Simulation summary

DFT-PBEsol run on Cu2SnSb [P-6m2] finished: calculated bandgap energy = 0.00 eV
DFT-PBEsol run on AlCu [P6_3/mmc] finished: product of resistivity and electron mean free path, averaged over directions = 9.655 10⁻¹⁶ Ω m², ρ_0λ within the basal plane = 9.390 10⁻¹⁶ Ω m², ρλ product along [001] = 10.23 10⁻¹⁶ Ω m², ν (Hill average) = 0.331, longitudinal sound speed in the polycrystalline material = 5.674 km/s, transverse wave speed c_T in a polycrystalline solid = 2.852 km/s
r2SCAN+rVV10 run on antifluorite Be2C finished: atomic volume = 6.7 Å³ per atom [observed: volume = 6.77 Å³/atom (diffraction)]
non-SCC DFTB (tight binding) run on cubic BN, at 10 GPa finished: atomic volume = 6.1 Å³ per atom [observed: BN (F-43m) at ambient pressure: volume = 5.91 Å³/atom (diffraction)]
PET-OMat-S+D3(BJ) (machine-learned potential) run on In2ScYN4 [R3m] finished: lowest optical phonon frequency at Γ (imaginary shown as negative) = 88.32 cm^-1, lattice thermal conductivity at 300 K, averaged over x, y and z = 7.240 W m-1 K-1, lattice thermal conductivity κ_⊥ (normal to c) at 300 K = 8.030 W m-1 K-1, lattice thermal conductivity (κ_xx + κ_yy + κ_zz)/3 at 300 K with one isotope per element = 7.243 W m-1 K-1
revPBE run on BaAlSiH [P3m1] finished: calculated bandgap energy = 0.73 eV
SevenNet-l3i5 (machine-learned potential) run on ε-TaN [P-62m], at 6 GPa finished: atomic volume = 11.3 Å³ per atom [observed: TaN (P-62m) at ambient pressure: volume = 11.34 Å³/atom (diffraction)]
DFT-PBEsol run on hexagonal SnNi3 finished: lattice parameter a = 5.231 angstrom, lattice parameter c = 4.192 angstrom, crystal density = 9.854 g/cm^3, nearest-neighbor distance averaged over all atoms = 2.533 angstrom [observed: a = 5.286, c = 4.243 Å (DO19 (r))]
SevenNet-0 (machine-learned potential) run on SnAuLu [P6_3mc] finished: enthalpy of formation = -0.77 eV atom⁻¹
PET-OMAD-S (machine-learned potential) run on CsCl-type SbIn [Pm-3m] finished: enthalpy of formation = 0.09 eV atom⁻¹ [observed: SbIn (F-43m): formation enthalpy = -7.44 kcal/mol (298 K)]
PET-OMat-S (machine-learned potential) run on InBN2 [P-4m2] finished: G_Hill = 105.3 GPa, VRH Young's modulus = 268.3 GPa, C11 = 348.8 GPa, C12 = 76.20 GPa, C13 = 139.8 GPa, C33 = 387.0 GPa
DFT-PBEsol run on RbO3Cl [R3m] finished: calculated bandgap energy = 5.13 eV
DFT (LDA) run on rutile SnO2 [P42/mnm], at 3 GPa finished: effective mass of electrons = 0.20 m_0 [observed: SnO2 (P42/mnm) at ambient pressure: electron mass = 0.3 m_e (density-of-states)]
DFT-r2SCAN run on Rh2P [Fm-3m] finished: atomic volume = 13.9 Å³ per atom [observed: volume = 13.90 Å³/atom (diffraction)]
SevenNet-l3i5 (machine-learned potential) run on Al, -0.8% biaxial strain in the (111) plane finished: E(ε) − E(0) = 0.506 meV atom⁻¹, mean in-plane stress (negative in compression) = -0.624 GPa
DFT-PBEsol run on GaYN2 [P3m1], -3% biaxial strain in the (0001) plane finished: out-of-plane strain normal to (0001) = 3.241 %
MACE-MPA-0 (machine-learned potential) run on SrGe4 [I4/mmm] finished: lowest optical phonon frequency at Γ (imaginary shown as negative) = 53.02 cm^-1
DFT-PBEsol run on TiAgAl [I4mm] finished: product of resistivity and electron mean free path, averaged over directions = 15.72 10⁻¹⁶ Ω m², ρ_0λ within the basal plane = 14.42 10⁻¹⁶ Ω m², ρλ product along [001] = 19.21 10⁻¹⁶ Ω m², ν (Hill average) = 0.282, longitudinal sound speed in the polycrystalline material = 5.693 km/s, transverse wave speed c_T in a polycrystalline solid = 3.137 km/s
PET-OMat-S (machine-learned potential) run on CuIrNb2 [Pmm2] finished: lowest optical phonon frequency at Γ (imaginary shown as negative) = 49.16 cm^-1
MACE-MPA-0 (machine-learned potential) run on ordered ZnS0.5Se0.5 [P-6m2] finished: enthalpy of formation = -0.44 eV atom⁻¹
DFT-r2SCAN run on ceria (CeO2), +1.5% biaxial strain in the (001) plane, other dimensions held finished: nearest-neighbor distance averaged over all atoms = 2.377 angstrom, shortest O–neighbor distance in the first coordination shell = 2.377 angstrom, maximum first-shell bond length around oxygen = 2.377 angstrom
DFT-PBEsol run on TaSiC2 [P3m1] finished: product of resistivity and electron mean free path, averaged over directions = 13.47 10⁻¹⁶ Ω m², ρ_0λ within the basal plane = 14.55 10⁻¹⁶ Ω m², ρλ product along [001] = 11.74 10⁻¹⁶ Ω m², ν (Hill average) = 0.292, longitudinal sound speed in the polycrystalline material = 6.555 km/s, transverse wave speed c_T in a polycrystalline solid = 3.551 km/s
DFT-PBE run on breithauptite (NiSb), at 15 GPa finished: electronic density of states near the Fermi level (within about 0.2 eV) = 0.408 states/eV per atom
DFT-PBE run on WV2 [Fd-3m] finished: electronic density of states near the Fermi level (within about 0.2 eV) = 0.548 states/eV per atom